Calculated properties

## MnBi2S4 (space group P-1)
MS0 results
remark: not the ground state
largest spin moment on one atom: 4.445 μB

## Cs<sub>2</sub>InCrI<sub>6</sub> (space group Fm-3m)
DFT-LDA results
remark: not the ground state
largest spin moment on one atom: 3.364 μB

## RbNdS<sub>2</sub> (space group R-3m)
GGA-PBEsol results
largest spin moment on one atom: 2.890 μB

## Hf<sub>4</sub>ZrCo<sub>5</sub> (space group P4/mmm)
GGA-PBEsol results
largest spin moment on one atom: 0.802 μB

## WMo2VTe8 (space group P-6m2)
B1WC results
largest spin moment on one atom: 1.185 μB

## HgMnF<sub>6</sub> (space group C2/m)
BEEF-vdW results
largest spin moment on one atom: 2.718 μB

## vanadium oxydifluoride (space group Pnn2)
GGA-PBEsol results
largest spin moment on one atom: 0.768 μB

## BaSr2FeO5, (010) film, about 12 Å thick (on the ordered crystal's own axes), with S for the outermost O
vdW-DF-cx results
largest spin moment on one atom: 3.362 μB

## nickel antimonate(100) surface (space group P4<sub>2</sub>/mnm), t<sub>film</sub> = 9.3 Å
HISS results
largest spin moment on one atom: 1.781 μB

## NpAl3 (space group Pm-3m)
r²SCAN results
largest spin moment on one atom: 3.727 μB
experiment: ordered moment 1.3 μB (polycrystal, for Np, neutron diffraction and 237Np Mössbauer spectroscopy)

## GdCu<sub>4</sub>In (space group F-43m), neutral missing gadolinium atom (VGd), supercell of 24 atoms
HSE12s results
remark: doubtful
largest spin moment on one atom: 6.936 μB

## GdCoBC (space group Cc)
HSE results
largest spin moment on one atom: 7.024 μB

## melilite-type Sr<sub>2</sub>CuSi<sub>2</sub>O<sub>7</sub>
Hartree-Fock results
largest spin moment on one atom: 0.941 μB

## LN-type zinc metatitanate, tungsten at the zinc position (WZn), on 1 of 8 sublattice sites
GGA-PBEsol results
remark: doubtful: two programs disagree under PBEsol
largest spin moment on one atom: 0.946 μB

## LiTl2FeF6 (space group Fm-3m)
GGA-PBEsol results
largest spin moment on one atom: 4.022 μB

## Y<sub>2</sub>MnSe<sub>4</sub> (space group I4<sub>1</sub>/amd)
mBEEF results
largest spin moment on one atom: 4.473 μB